Simulation summary

| formula | space group | system | method | remark | result | expt. |
|---|---|---|---|---|---|---|
| Cs3MgI5(100) | I4/mcm, no. 140 | - | r²SCAN+rVV10 | - | specific surface energy 0.18 J m⁻² | - |
| TbCoGe2 | Cmcm | (111) surface, no spin | DFT (r2SCAN) | - | specific surface energy 1.34 J m⁻² | - |
| ZrPtSi(210) | Pnma, no. 62 | slab: large | RPBE | - | CO adsorption energy (RPBE) -1.03 eV | - |
| TiWRe2(110) | Fm-3m, no. 225 | - | DFT (PBEsol) | - | WF 4.87 eV | - |
| KSc30Se45 | C2/m, no. 12 | - | DFT (r2SCAN) | - | Wulff area fraction of the main facet family 84 %; flatness of the Wulff construction 10.56; elongation of the equilibrium morphology 1.07 | - |
| wurtzite LiBr(10-10) | P6_3mc, no. 186 | - | r²SCAN+rVV10 | - | ionisation energy 7.36 eV | - |
| Tl3InTiGeO10 | Pmc2_1, no. 26 | - | hybrid DFT (HSE06) | - | volume 12.2 Å^3/atom | - |
| La2Hf2O7 pyrochlore | - | - | DFT (r2SCAN) | - | optical dielectric constant calculated with r2SCAN 4.30 | - |
| mullite-type Bi2Al4O9 | - | - | DFT (r2SCAN) | - | theoretical density 6.21 g/cc; energy relative to competing phases -27 meV/atom; atomization energy per atom 5.63 eV/atom | density 6.12 g/cm³ |
| PbBi5O7(NO3)4F | P1, no. 1 | no spin | optB86b-vdW | - | volume 13.0 Å^3/atom | - |
| MgZrRh2(110) | Fm-3m, no. 225 | - | DFT (r2SCAN) | - | WF 4.16 eV | - |
| Cs6SbTe5O11F7 | P-1, no. 2 | - | r²SCAN+rVV10 | - | self-trapped hole (STH) binding energy 1.42 eV; STH level depth 3.03 eV | - |
| Mo4Pd3Au | P4mm | (001) surface | DFT (PBEsol) | - | specific surface energy 1.70 J m⁻² | - |
| InGeAsO6 | P312, no. 149 | - | hybrid DFT (HSE06) | - | theoretical energy band gap 3.98 eV | - |
| YAl2 | P63/mmc | elements: metals | DFT (r2SCAN) | - | minimum anti-site pair energy 2.99 eV | - |
| NaBa3CaSiS4 | I-4, no. 82 | - | DFT (r2SCAN) | - | bulk modulus K 39 GPa | - |
| Al35O3N33 | P3m1, no. 156 | - | DFT (r2SCAN) | - | volume 10.5 Å^3/atom | - |
| AlMo3Si2ON8H3 | Cm | (111) surface | r²SCAN+D4 | may be polar | specific surface energy 2.85 J m⁻² | - |
| Ti3V2Ru2 | R-3m, no. 166 | - | DFT (r2SCAN) | - | modulus of rigidity 98 GPa; elastic modulus 250 GPa | - |
| Th2Ni11Zn6(10-11) | R-3m, no. 166 | no spin | DFT (r2SCAN) | - | WF 3.94 eV | - |
| ordered Ga0.5Al1.5O3 | Cm, no. 8 | - | hybrid DFT (HSE06) | - | theoretical energy band gap 5.69 eV | Ga0.5Al1.5O3 (alloy, R-3c): band gap 7.88 eV (film, XPS energy-loss onset) |
| zinc-blende CdTe | F-43m | - | r²SCAN+rVV10 | - | formation energy from the elements -0.52 eV/atom | formation enthalpy -24.33 kcal/mol (ZnS type, 298 K) |
| GeSe | R3m, no. 160 | - | HSE06+D3 | - | formation energy from the elements -0.23 eV/atom | GeSe (Pnma): formation enthalpy -50.3 kJ/mol, or -0.26066 eV/atom (298.15 K) |
| AlNbN2 | P63/mmc | - | DFT (r2SCAN) | - | bulk modulus K 307 GPa | - |